First-principles data

- NiPt in Pm3̄m, cubic, pressure: 1.5 GPa: optB88-vdW mean atomic volume 13.3 Å³ per atom
- HfTi₅N₆ in P1̄, triclinic, +2.4% (100) biaxial strain: GFN1-xTB (tight binding) mean atomic volume 9.6 Å³ per atom
- cubic Rb₃Bi, +0.8% [110] uniaxial strain: r2SCAN meta-GGA mean atomic volume 45.8 Å³ per atom
- Hg5S3Se2 in Cm: DFT (PBEsol) mean atomic volume 26.7 Å³ per atom
- SnSi3 in R3m, -0.75% biaxial strain in the (0001) plane: GFN1-xTB (tight binding) mean atomic volume 24.1 Å³ per atom
- Bi₂O₃ in P3̄m1, trigonal, pressure: 1.5 GPa: PBE+D4 mean atomic volume 15.5 Å³ per atom [experiment: Bi2O3 (P-421c) at ambient pressure: volume 16.91 Å³/atom (diffraction)]
- Mg₂SnZnO₄ in I4mm, tetragonal: r2SCAN meta-GGA mean atomic volume 11.6 Å³ per atom
- YSc3In3N7 in R3m: PET-OMAD-S (machine-learned potential) mean atomic volume 12.2 Å³ per atom
- famatinite-type Cu₃AsSe₄, -0.75% [001] uniaxial strain: PET-OMat-S (machine-learned potential) mean atomic volume 22.0 Å³ per atom
- NbMoN2 in P-3m1, P-3m1 order with 62% unlike pairs: DFT (PBEsol) mean atomic volume 10.3 Å³ per atom
- NbNO in I4₁md, tetragonal: DFT (PBE) mean atomic volume 13.4 Å³ per atom [experiment: NbNO (P21/c): volume 10.65 Å³/atom (diffraction)]
- In₂SbCl in Pmn2₁, orthorhombic, -1% [010] uniaxial strain: PET-OMat-S (machine-learned potential) mean atomic volume 31.1 Å³ per atom
- SnMgTe2 in R-3m, at 3 GPa: DFT-LDA mean atomic volume 27.0 Å³ per atom
- Na3VO4 in I-42m: PET-MAD-S 1.6 (machine-learned potential) mean atomic volume 14.7 Å³ per atom
- ordered GaSe₀.₂₅S₀.₇₅ in P3m1, trigonal: PET-OMat-S+D3(BJ) (machine-learned potential) mean atomic volume 22.2 Å³ per atom
- MgAl2ZrO6 in P4/mmm: r2SCAN meta-GGA mean atomic volume 9.5 Å³ per atom